Sr3Fe2O5 in Immm, No. 71 was studied in r²SCAN, where its calculated E_g^dir equals 1.12 eV. Within r²SCAN, Ti3FeAs2 in P-4m2, No. 115 is found to have a ρ_calc of 6.40 g/cm³, an energy above the lowest-energy combination of other phases of 45 meV/atom, a cohesive energy of 4.88 eV atom⁻¹ and a total density of states (TDOS) at E_F of 0.58 per eV per atom. Cu5Au4Al in P-1, No. 2 was studied in r²SCAN+rVV10, where its shear modulus G equals 38 GPa and its Young's modulus E equals 105 GPa. Within r²SCAN, the point defect Ne_i in Hf5TiC5 in C2/m, No. 12 is found to have a Ne binding energy (one added atom) of -4.52 eV, a volume occupied by a single inserted Ne atom of 7.3 Å³ and a change in total magnetic moment of the cell on adding one Ne atom of 0.00 μB. a Dy3Hg5Tl(10-10) slab in P6_3/mcm, No. 193 was studied in RPBE (remark: on the DyHg2 side of (10−10), next to Dy), where its RPBE activation energy for H2 dissociation from the gas phase equals 0.308 eV and its DFT-RPBE transition state energy for dissociative chemisorption of H2 equals 0.31 eV. Hf2Rh3In2 in R-3m, No. 166 was studied in r²SCAN, where its K_0 equals 148 GPa. Within GGA-PBEsol, zirconium silicon sulfide (ZrSiS) in P4/nmm, No. 129 is found to have a volume per atom of 16.6 Å³/atom. When it is measured, the volume is 16.86 Å³/atom (diffraction). The (100) surface of Fe13Ga3 in Pm-3m was studied in r²SCAN (remark: on the Fe side of (100), next to Fe), where its energy barrier for dissociating gaseous NH3 on the surface (r²SCAN) equals 0.20 eV, its activation barrier E_a for NH3(ads) dissociation calculated with the r2SCAN functional equals 0.95 eV, its r2SCAN transition-state energy for NH3 dissociation equals 0.196 eV and its dissociative chemisorption energy of NH3 with fragments on neighbouring sites at the r²SCAN level equals -1.22 eV. Y2CuSb4 in C2/m, No. 12 was studied in r²SCAN+rVV10, where its shear modulus G equals 33 GPa and its Young's modulus E equals 86 GPa. Within r²SCAN, Co4RuAl in C2/m, No. 12 is found to have a ΔH_f of 0.08 eV atom⁻¹. Zn2OSe in I-42d, No. 122 (start: r²SCAN, carriers: holes) was studied in G0W0 from r²SCAN, where its hole mass m_h at the G_0W_0 level (min. over directions) equals 0.75 m₀, its maximum directional hole effective mass (G₀W₀) equals 4.57 m₀, its assured hole density-of-states effective mass (G0W0) equals 3.10 m₀, its hole complexity factor (G0W0) equals 2.5 and its assured hole complexity factor (G0W0) equals 2.5. Within r²SCAN, Pb2Cu(BO3)2 in P2_1/c, No. 14 is found to have a shear modulus G of 27 GPa and a Young's modulus E of 71 GPa. Within optB86b-vdW, SnSb4Te7 in P-3m1, No. 164 is found to have a ρ_calc of 6.39 g/cm³ and a total density of states (TDOS) at E_F of 0.001 per eV per atom. Within r²SCAN, Ir4Ge5 in P-4c2, No. 116 is found to have a total magnetic moment per atom of 0.00 μB per atom. YCrTeO6 in P-31c, No. 163 was studied in r²SCAN, where its shear modulus G equals 80 GPa and its Young's modulus E equals 205 GPa. Within r²SCAN, Ag2CuSbTe4 in I-4, No. 82 (elements: metals) is found to have a lowest antisite pair formation energy of 0.09 eV. SrAg2GeSe4 in I-4 was studied in HSE, where its calculated energy band gap equals 1.60 eV. Bi2In3GaSe9 in P2_1/m, No. 11 (NM calculation) was studied in r²SCAN+rVV10, where its ΔH_f equals -0.59 eV atom⁻¹. Within r²SCAN, the (100) surface of Ba4SrSn11O16 in Pm is found to have a surface formation energy of 0.42 J/m^2. Zn2FeTi2Sb(PO4)6 in P1, No. 1 was studied in r²SCAN+U, where its ΔH_f equals -2.40 eV atom⁻¹. SrNi2As2 in I4/mmm was studied in r²SCAN, where its ΔH_f equals -0.73 eV atom⁻¹. Within r²SCAN, Zr4MoZn3 in Im-3m is found to have a volume per atom of 18.5 Å³/atom. TaVO4 in I4_1md, No. 109 was studied in r²SCAN+rVV10, where its total magnetic moment per atom equals 0.33 μB per atom. stannite Cu2HgGeTe4 (compare: mixture) was studied in PBEsol against the same mixture relaxed again, where its formation energy with respect to competing phases (PBEsol) equals 7 meV/atom.